First-principles data

## Ca1 Cu1 Ge1 Li1 S4 [Pc]
r2SCAN meta-GGA results
volume: 21.2 Å^3/atom

## B1 O19 Ta7 [Pm]
HSE06 hybrid DFT results
volume: 13.5 Å^3/atom

## P8 Si7 [C2/m]
HSE06 hybrid DFT results
volume: 31.1 Å^3/atom

## N7 Sc8 [P4_332]
r2SCAN meta-GGA results
volume: 12.2 Å^3/atom

## Al1 In1 Mg1 S4 [Imma]
r²SCAN+rVV10 results
volume: 20.5 Å^3/atom

## Hg9Al2Ge4F24 [P-3]
r²SCAN+rVV10 results
volume: 14.3 Å^3/atom

## magnesium wolframate [F-43m]
r²SCAN+U results
volume: 26.1 Å^3/atom
observed: MgWO4 (P2/c): volume = 10.98 Å³/atom (diffraction)

## Ba5 Bi6 O18 [R3m]
r2SCAN meta-GGA results
volume: 15.7 Å^3/atom

## Li2Ba3Fe4As6 [Immm]
r2SCAN meta-GGA results
volume: 22.1 Å^3/atom

## orthorhombic Li3CrF6
HSE06 hybrid DFT results
volume: 10.1 Å^3/atom

## In1 Mg1 [P4/mmm]
r²SCAN+rVV10 results
volume: 22.4 Å^3/atom
observed: volume = 23.03 Å³/atom (diffraction)

## S1 Si2 [P6_3/mmc]
r²SCAN+D4 results
volume: 21.8 Å^3/atom